First-principles data

Crystal & Space group & Case & Functional & Remark & Result & lab value \\
\hline
Mg3SSeTe & Imm2 & - & r²SCAN & without LO-TO splitting & top optical phonon 336 cm⁻¹ & - \\
NaCuC2 & P4/mmm & - & r2SCAN+D4 & - & lowest optical phonon at the zone centre (negative if imaginary) 100.3 cm⁻¹ & - \\
Hf3N4 & C2/m & -1.5% biaxial strain in the (001) plane & PBEsol & doubtful & static permittivity 39.3 & Hf3N4 (amorphous): static permittivity 30 (film, grown by atomic layer deposition) \\
Cu2Hf3 & I4/mmm & at 4 GPa & AM05 & - & density of states within about 0.2 eV of the Fermi level 0.741 states/eV per atom & - \\
Sb2S2Se & R-3m & - & PET-MAD-S 1.6+D3(BJ) (machine-learned potential) & without LO-TO splitting & top optical phonon 282 cm⁻¹ & - \\
BiSb3Te4Br4 & Cm & - & r2SCAN+D4 & - & mean electron mass 0.50 electron masses & - \\
damiaoite (In2Pt) & - & +0.75% uniaxial strain along [110] & HSE06 & - & lowest optical phonon at the zone centre (negative if imaginary) 133.8 cm⁻¹ & - \\
GaIn4As4Sb & R3m & - & HSE12 & - & theoretical smallest direct gap 0.555 eV & - \\
RuBr3 & C2/m & - & r2SCAN+SOC & - & net moment 0.25 μB per atom & - \\
WMgS4 & P2/c & - & HSE06 & - & mean electron mass 0.32 electron masses & - \\
Sn4Au2Pd & R-3m & +3% uniaxial strain along [0001] & PET-MAD-S 1.6 (machine-learned potential) & - & energy relative to the unstrained cell 5.305 meV/atom; uniaxial stress, positive in tension 2.211 GPa & - \\
Au2InAlS2Se2 & C2 & -3% biaxial strain in the (010) plane, other dimensions held & r²SCAN & without LO-TO splitting & top optical phonon 481 cm⁻¹ & - \\
Pt5IrNb2 & I4/mmm & - & r²SCAN & - & volume 15.5 Å³ per atom & - \\
MgK2ZnH6 & Fm-3m & - & r²SCAN & - & mean electron mass 0.30 electron masses & - \\
IrV4 & C2/m & - & r²SCAN & - & density of states within about 0.2 eV of the Fermi level 0.652 states/eV per atom & - \\
SiS2 & Pna2_1 & - & PET-OMAD-S+D3(BJ) (machine-learned potential) & - & volume 20.1 Å³ per atom & SiS2 (I-42d): volume 21.34 Å³/atom (diffraction) \\